1. RbY(TeO3)2 [Pnma], at the r²SCAN equilibrium geometry: DD-RSH-CAM with spin-orbit coupling computed band-gap energy 5.8 eV
2. chalcopyrite ZnSiAs2 [I-42d]: r²SCANh electronic dielectric constant 10.2 [experimental value: electronic permittivity = 10.475 (along c)]
3. cubic PbF2: HSE06+D3 a-axis lattice constant 5.905 Å [experimental value: a = 5.927 Å (β, fluorite type)]
4. chalcopyrite AgFeSe2 [I-42d], at the r²SCAN equilibrium geometry: G₀W₀@r²SCAN computed minimum direct band gap 1.57 eV
5. diamond-cubic Ge: rVV10 K0 56 GPa [experimental value: bulk modulus = 76 GPa (diamond)]
6. tetragonal Fe2B [I4/mcm]: RPBE cell volume per atom 9 Å^3/atom [experimental value: volume = 9.24 Å³/atom (diffraction)]
7. chalcopyrite CdGeAs2: BEEF-vdW cell volume per atom 27 Å^3/atom
8. 2H-WSe2, using the r2SCAN-rVV10 relaxed structure: PBEsol with ACBN0's U's computed band-gap energy 1.0 eV [experimental value: band gap = 1.16 eV (single crystal, indirect, photocurrent spectroscopy)]